| Formula | Space group | Case | Method | Result | measured |
|---|---|---|---|---|---|
| orthorhombic Al2GePd2Si | Pnma, No. 62 | - | DFT (r2SCAN) | E_form -0.47 eV/atom | - |
| rhombohedral Bi2Li6SrTe | R3m, No. 160 | temperature: 600, bands: hse06, carriers: electrons, doping: 19 | r²SCAN's bands fitted to HSE06's (with spin-orbit coupling) | energy gap E_g of the band structure used, at the HSE06+SOC level 0.58 eV | - |
| In4PH4I5 | P2 | - | r²SCAN+rVV10 | net spin moment 0.00 μB/atom | - |
| orthorhombic AlGaN2 | Pmc2_1, No. 26 | carriers: holes | PBEsol, with the gap widened to HSE06's | ε_∞ (scissor-corrected to the HSE06 gap) 4.6; static relative permittivity ε_r with the bandgap opened to match HSE06 8.8 | - |
| fluorite-type Br2Sr | - | - | hybrid DFT (HSE06) | calculated bandgap 5.32 eV | - |
| tetragonal PbSe2Sr | I4_1/amd, No. 141 | - | r²SCAN+rVV10 | net spin moment 0.00 μB/atom | - |
| orthorhombic FeSi2 | Cmce, No. 64 | - | G0W0 from r²SCAN | calculated minimum direct band gap (G0W0+SOC) 1.20 eV; calculated difference between the direct and fundamental band gaps (G0W0+SOC) 0.01 eV | - |
| tetragonal In2Se2Te | I4_1md, No. 109 | (211) surface plane | r²SCAN+rVV10 | surface energy per unit area 0.52 J/m2 | - |
| SrCN2 | C2/m | - | r²SCANh | mean atomic volume 16.4 Å³/atom | SrCN2 (R-3m): volume = 17.12 Å³/atom (293 K, diffraction) |
| tetragonal Ga4GeSe4 | I-4, No. 82 | - | r²SCANh, of the electrons alone, at long wavelengths | birefringence Δn 0.035; index of refraction (n) 2.793 | - |
| BaCu4Te2 | Cmmm | (110) surface | DFT (PBEsol) | workfunction 3.57 eV | - |
| tetragonal Ca2LiN8 | P4/mmm, No. 123 | - | DFT (r2SCAN) | root-mean-square Fermi speed ⟨v_F²⟩^(1/2) 3.78 10⁵ m/s | - |